At the DFT-LDA level, Heusler MnCo₂Sb shows a ⟨vF⟩ of 4.186 10⁵ m/s and a maximum atom-resolved spin moment of 3.656 Bohr magnetons.
At the DFT-LDA level, rhombohedral ZrSiC₂ (11-20) in R3m, no. 160 (slab thickness = 4.9 Å) shows a work function of 3.89 eV.
According to PBE0@PBE, wurtzite aluminium antimonide (10-10) in P6₃mc, no. 186 (slab thickness = 11.3 Å) has a CBM depth below vacuum of 3.24 eV. In experiments on AlSb (zincblende, F-43m), the electron affinity is 3.65 eV.
According to PBE+D3(BJ), RuFeCTe in Pmn21 has a total magnetic moment per atom of 0.36 Bohr magnetons per atom.
According to DFT (PBE), the (010) surface plane of nisbite (nickel diantimonide) (slab thickness = 12.7 Å) has a work function of 4.49 eV.
At the DFT-LDA level, orthorhombic K₂AgTaS₄ (010) in Fddd, no. 70 (slab thickness = 10.1 Å) shows a CBM depth below vacuum of 3.52 eV.
At the DFT (PBEsol) level, trigonal MgZnSSe in P3m1, no. 156 shows a volume of 22.5 Å³ per atom.
According to PET-OMat-S (machine-learned potential), hcp germanium has a volume of 19.4 Å³ per atom. In experiments on Ge (Fd-3m), the volume is 22.64 Å³/atom (298 K, diffraction).
According to DFT (PBEsol), tetragonal magnesium titanium trioxide (MgTiO₃) in P4mm, no. 99 has an ε∞ (isotropic average) of 4.233, a long-wavelength index of refraction (isotropic average) of 2.057 and a Δn (ne − no) of -0.066. Measurements on MgTiO3 (geikielite (hexagonal), R-3) find a refractive index of 2.19 (mean index).
At the optB88-vdW level, Sn substituting for Sb (site 2 of 2) in a sheet of Sb4S3Te3 (1 in 8) (remark: doubtful) shows a work function of 5.44 eV.
According to PW91, monoclinic W₃MoS₆Te₂ in Pm, no. 6 (remark: doubtful: it includes the strain energy of another functional's geometry) has a heat of formation of -0.65 eV per atom.
According to DFT (PBEsol), monoclinic ScInN₂ in C2/m, no. 12 (remark: doubtful) has a conduction-band effective mass of 0.43 m_e.
According to PBE+D3, a S substitutional on F (SF) in alpha-calcium difluoride (1 of 32 replaced) has a net μ_spin per cell of 1 Bohr magnetons and a maximum atom-resolved spin moment of 0.694 Bohr magnetons.
At the DFT (r2SCAN) level, Bi substituting for Se (site 2 of 2) in Cd5Se4Te in I-4m2 (25% Bi) (remark: doubtful) shows a net μ_spin per cell of 0.333 Bohr magnetons and a maximum atom-resolved spin moment of 0.203 Bohr magnetons.
According to hybrid DFT (HSE06), trigonal BAlN₂ (11-20) in P3m1, no. 156 (slab thickness = 7.1 Å) has a calculated VBM–CBM gap of 3.57 eV.
At the DFT-LDA level, a neutral vacancy on the C sublattice (VC) in calcite (calcium carbonate) (30 atoms per supercell, pure elements as reference) (remark: doubtful: it includes the strain energy of another functional's geometry) shows an E_form of 7.02 eV.
According to AM05, cubic Co₃Cu in Pm-3m, no. 221 (remark: doubtful: it includes the strain energy of another functional's geometry) has an enthalpy of mixing ΔH_mix with respect to pure Fm-3m cobalt and Fm-3m copper of 131.6 meV per atom.
At the DFT (PBE) level, the (110) surface of PdPtS2 in Pmm2 (12.1 Å film) (remark: doubtful: it includes the strain energy of another functional's geometry) shows a surface energy γ of 0.66 J/m².
According to rev-vdW-DF2, ilmenite lithium metaniobate (10-11) (slab thickness = 8.7 Å) has a CBM depth below vacuum of 3.99 eV. In experiments on LiNbO3 (R3c), the electron affinity is 1.5 eV.
At the MACE-MPA-0 (machine-learned potential) level, a Sb substitutional on Pt (SbPt) in orthorhombic PtCuAsS₂ in Cmc2₁, no. 36 (1 of 6 replaced) shows a substitution energy E_sub of 1.77 eV.
At the DFT (PBE) level, rhombohedral RbLaCl₄ (11-20) in R-3m, no. 166 (slab thickness = 10.2 Å) shows an average nearest-neighbour interatomic distance of 2.878 Å, a geometric slab thickness excluding atomic radii of 8.307 Å and a shortest nearest-neighbor distance of 2.730 Å.
According to PBE+D3(BJ), a sheet of Ta2SnSe6 in C2/m (1 layer) has an energy of cleavage of 0.51 J/m².
At the DFT (PBE) level, hexagonal dinickel phosphide (Ni₂P) in P-62m, no. 189 shows a density of states within about 0.4 eV of the Fermi energy of 0.529 states/eV per atom.
According to PBE+D3(BJ), monoclinic W₃MoS₈ in Cm, no. 8 has a lattice constant a of 12.58 Å, a cell length b of 6.313 Å, a unit-cell edge length c of 5.467 Å, a mass per unit volume of 7.221 g/cc, an average nearest-neighbour interatomic distance of 2.404 Å and a conventional unit cell angle β of 106.8 deg.
According to WC, a neutral vacancy on the N sublattice (VN) in rocksalt zirconium(III) nitride in Fm-3m, no. 225 (supercell size: 32 atoms) has a density of states within about 0.4 eV of the Fermi energy of 0.343 states/eV per atom.
At the DFT (r2SCAN) level, orthorhombic IrWO₅ (110) in Amm2, no. 38 (slab thickness = 6.8 Å) (remark: doubtful: it includes the strain energy of another functional's geometry) shows a surface energy γ of 1.23 J/m².
At the PBE+D3 level, a neutral vacancy on the Ga sublattice (VGa) (site 4 of 5) in trigonal Ga₅AlP₃Sb₃ in P3m1, no. 156 (36 atoms per supercell, pure elements as reference) (remark: doubtful: it includes the strain energy of another functional's geometry) shows an E_form of 3.45 eV.
At the PET-OMat-S+D3(BJ) (machine-learned potential) level, a neutral vacancy on the Se sublattice (VSe) (site 2 of 2) in ε-indium(II) selenide in P-6m2, no. 187 (supercell of 32 atoms, under selenium-rich conditions) shows an E_form of 2.38 eV.
At the DFT (PBE) level, rhombohedral Ta₂BP (11-20) in R-3m, no. 166 (slab thickness = 5.0 Å) (remark: doubtful: it includes the strain energy of another functional's geometry) shows a surface energy γ of 2.51 J/m².
According to r²SCAN+rVV10, a neutral Se-on-S antisite (SeS) in trigonal Pt₅S₂Se₈ in P-3m1, no. 164 (45 atoms per supercell, pure elements as reference) (remark: doubtful: it includes the strain energy of another functional's geometry) has an E_form of 0.08 eV.
At the r²SCAN+rVV10 level, a 2D sheet of monoclinic Bi₃SbTe₆ in Pm, no. 6 (2 ML) (remark: doubtful) shows a CBM depth below vacuum of 4.38 eV.
According to PET-OMAD-S (machine-learned potential), an Al substitutional on Si (AlSi) (next to 4 Si) in trigonal SiSn in P3m1, no. 156 (1 of 12 replaced) has a substitution energy E_sub of -0.17 eV.